DFT results

With GW (G0W0@PBE), we obtain for O4TaY in #115 (pressurized to 3 GPa) a theoretical smallest direct gap of 4.117 eV. Experiment gives O4TaY (C2/c) at ambient pressure an optical gap of 5.0 eV (single crystal, absorption edge from Tauc plots of polarized transmittance).
With DFT (PBE), we obtain for Al3Cu2 in #164 ((0001) in-plane biaxial strain of +0.8%) an average DOS within approximately ±0.2 eV of the Fermi level of 0.278 states/eV per atom, a ΔE vs. the undeformed cell of 1.442 meV atom⁻¹ and a mean in-plane stress σ_∥ (positive = tensile) of 1.858 GPa.
Calculations on Fe5O8Tl in #12 with DFT (r2SCAN) yield a maximum spin magnetic moment on a single atom of 3.940 Bohr magnetons.
With DFT (PBEsol), we obtain for Pb2TeSeO6 in Pm (remark: doubtful) an electron band mass of 0.57 mₑ.